First-principles data

With PBE0, we obtain for B2 ZrRu (Pm-3m) a net spin moment of 0.00 Bohr magnetons per atom.

Calculations on β-pyrochlore RbOs2O6 with LDA yield a net spin moment of 0.00 Bohr magnetons per atom.

Calculations on tetragonal Cr5B3 (I4/mcm, #140) with RPBE yield a net spin moment of 0.00 Bohr magnetons per atom.

With PBEsol, we obtain for filled skutterudite EuRu4Sb12 a net spin moment of 0.38 Bohr magnetons per atom. Measurements on it find a saturation moment per atom of 0.365 μB (filled skutterudite, polycrystal, 2.1 K, saturated above 1 T).

Calculations on hexagonal Pt2B (P63/mmc, #194) with optB86b-vdW yield a net spin moment of 0.00 Bohr magnetons per atom.

Calculations on B1 CrN with revTPSS (remark: in its own antiferromagnetic order) yield a net spin moment of 0.00 Bohr magnetons per atom.

Calculations on monoclinic NbSe3 (P21/m, #11) with optB86b-vdW yield a net spin moment of 0.00 Bohr magnetons per atom.

With RPBE, we obtain for cubic AlV4S8 (F-43m, #216) a net spin moment of 0.38 Bohr magnetons per atom.

Calculations on orthorhombic Ba2GdInTe5 (Cmc21, #36) with PBE+D3 (remark: in its own antiferromagnetic order) yield a net spin moment of 0.00 Bohr magnetons per atom.

Calculations on tetragonal LuNi2B2C (I4/mmm, #139) with rVV10 yield a net spin moment of 0.00 Bohr magnetons per atom.

Calculations on LaFe4Sb12 (Im-3) with PBE+D3 yield a net spin moment of 0.06 Bohr magnetons per atom.

With LDA, we obtain for paramelaconite (Cu4O3) a net spin moment of 0.10 Bohr magnetons per atom.

Calculations on rhombohedral Ba3Cr2O8 (R-3m, #166) with HSE06 (remark: in its own antiferromagnetic order) yield a net spin moment of 0.00 Bohr magnetons per atom.

With vdW-DF-cx, we obtain for EuTiO3 (Pm-3m) (remark: in its own antiferromagnetic order) a net spin moment of 0.00 Bohr magnetons per atom. As measured, EuTiO3 (I4/mcm) has a saturation moment per atom of 1.386 μB (powder, in a saturating field, 1.3 K, saturation magnetisation above 1.4 T).

Calculations on CuFeS2 (I-42d) with vdW-DF-cx (remark: in its own antiferromagnetic order) yield a net spin moment of 0.00 Bohr magnetons per atom.

With PBEsol, we obtain for monoclinic CeWO4Cl (Pc, #7) a net spin moment of 0.13 Bohr magnetons per atom.